HSE06 gives Cl6 Cs3 La1 [R3̄c, No. 167] a heat of formation of -2.36 eV per atom.
r2SCAN gives Ba3 Hf1 O9 Re2 [P4/mmm, No. 123] a heat of formation of -2.69 eV per atom.
r2SCAN+rVV10 predicts that Be4 I6 O1 [R3, No. 146] has a V/N of 30.4 A^3/atom.
PBE0 predicts that Be2ThF8 [I-4] has a magnetization M of 0.00 Bohr magnetons per atom.
r2SCAN+D4 predicts that Ga1 Li1 S2 [Pna2₁, No. 33] has a heat of formation of -1.20 eV per atom.
PBE gives RbCrBr3 [Pm-3m] a max. atomic moment of 3.60 μ_B, a magnetisation μ_0M of 0.31 T, a magnitude of the spin polarization at the Fermi level of 100 % and a FM stabilisation energy against the most favourable competing order of 87 meV per magnetic atom.
r2SCAN gives Cr2 Eu3 O7 [I4/mmm, No. 139] a V/N of 12.0 A^3/atom.
r2SCAN gives Ca1 Cl2 F1 Rb1 [P4/mmm, No. 123] a magnetization M of 0.00 Bohr magnetons per atom.
r2SCAN+rVV10 gives Fe1 Mn1 Te2 [Pna2₁, No. 33] a V/N of 29.3 A^3/atom.
r2SCAN+U+rVV10 predicts that F4 V1 [Cmce, No. 64] has a heat of formation of -2.98 eV per atom. In the lab, F4 V1 (P21/c) shows a formation enthalpy of -335.4 kcal/mol (298 K).
r2SCAN predicts that KAl9O14 [P21/c] has a V/N of 10.8 A^3/atom. Experiment gives KAl9O14 (P21/c) a volume of 10.78 Å³/atom (298 K, diffraction).
HSE06 gives O2 Te1 [Pmc2₁, No. 26] a V/N of 16.2 A^3/atom. Experiment gives O2 Te1 (P41212) a volume of 14.70 Å³/atom (diffraction).
G0W0 with the Bethe-Salpeter equation (from r2SCAN) gives KTcCl3 [C2/c] a calculated E_g^opt (G0W0+BSE) of 1.80 eV, a lowest direct exciton energy (G0W0+BSE) of 1.81 eV and a calculated electron–hole binding energy counted in the optical gap E_opt of 1.86 eV.
r2SCAN+U predicts that Fe1 O6 Sr2 W1 [P1, No. 1] has a ρ_calc of 6.70 g/cc and a decomposition energy (negative if stable) of 71 meV/atom.
r2SCAN gives C4 Gd2 Mn1 [I222, No. 23] a magnetization M of 1.83 Bohr magnetons per atom.
r2SCAN gives Ge1 Ir1 Mg1 [Pnma, No. 62] a modulus of elasticity in shear of 49 GPa and an E of 132 GPa.